Calculated properties

r2SCAN+rVV10 predicts that V8O7F2 in R-3m has a volume of 10.1 Å³ per atom.

r²SCAN predicts that LiNiAl2 in Cmcm has a volume of 14.7 Å³ per atom.

r2SCAN+rVV10 predicts that PbMgP2S6 in R3 has a volume of 23.0 Å³ per atom.

GGA-PBE predicts that PtZr4GeTe4 in P2/m has a volume of 27.3 Å³ per atom.

r²SCAN predicts that ZrTiPb in I4/mmm has a volume of 21.9 Å³ per atom.

r²SCAN predicts that SrPdSn2Bi in I4mm has a volume of 27.9 Å³ per atom.

r²SCAN gives TiMnIr2 in Fm-3m a volume of 14.5 Å³ per atom.

r2SCAN+U gives CrOF2 in I41/amd a volume of 15.4 Å³ per atom.

r²SCAN gives Sr2NiAl2O7 in P-421m a volume of 14.1 Å³ per atom.

r²SCAN predicts that Sc2Nb3Si4 in Pnma has a volume of 16.8 Å³ per atom.

r²SCAN gives KRhF4 in C2/c a volume of 14.2 Å³ per atom.

GGA-PBE predicts that LiCN in Pnma has a volume of 18.3 Å³ per atom. As measured, it has a volume of 17.69 Å³/atom (diffraction).